| compound | symmetry | system | functional | result | measured |
|---|---|---|---|---|---|
| InAl3P3Sb | No. 156 | - | HSE06 | theoretical lowest direct bandgap 1.052 eV; directionally averaged hole effective mass (harmonic mean) 0.280 m_0; VRH shear modulus G 39.91 GPa; modulus of elasticity (Hill average) 101.4 GPa; C11 130.6 GPa; C12 48.70 GPa | - |
| V2MoO8 (vanadium molybdenum oxide) | No. 35 | - | CAM-B3LYP | theoretical lowest direct bandgap 5.660 eV | - |
| PbGeO4 | No. 119 | - | HSE06 | theoretical lowest direct bandgap 1.910 eV | - |
| BaPbWO6 (barium lead tungsten oxide) | No. 149 | at 4 GPa | HISS | theoretical lowest direct bandgap 3.380 eV | - |
| CsNa2Bi | Fm-3m | on the lattice of CsNa2Sb | HSE06 | theoretical lowest direct bandgap 0.703 eV | - |
| CaHg2Zn2Se5 (calcium mercury zinc selenide) | No. 119 | - | PBEsol | theoretical lowest direct bandgap 0.468 eV | - |
| CoI3 | R-3 | - | OFR2 | theoretical lowest direct bandgap 0.930 eV | - |
| MgZn3O4 | R-3m | at 8 GPa | TPSS | theoretical lowest direct bandgap 1.861 eV | MgZn3O4 (alloy, P63mc): band gap 3.83 eV (film, optical absorption) |
| beta-Ge3N4 | P63/m | at 15 GPa | HSE06 | theoretical lowest direct bandgap 4.555 eV | - |
| CuInSTe | No. 24 | - | evGW0@r2SCAN | theoretical lowest direct bandgap 0.417 eV | - |
| LiNaAl2S4 (lithium sodium aluminum sulfide) | No. 82 | - | PBEsol | theoretical lowest direct bandgap 3.697 eV | - |
| RaS2 (radium sulfide) | No. 15 | +1.6% biaxial strain in the (001) plane, other dimensions held | HISS | theoretical lowest direct bandgap 3.463 eV; energy relative to the unstrained structure 3.853 meV atom⁻¹; mean biaxial stress (tension positive) 1.174 GPa | - |
| SrSb2Sc2O7 | No. 155 | - | PBEsol | theoretical lowest direct bandgap 3.740 eV | - |
| Sr2SiN2F2 | No. 164 | - | HSE06 | theoretical lowest direct bandgap 2.584 eV | - |
| CaLa2HfO6 | R3 | - | HSE06 | theoretical lowest direct bandgap 6.272 eV | - |
| BaSrAl4S4Se4 | No. 21 | at 4 GPa | LDA | theoretical lowest direct bandgap 3.016 eV | - |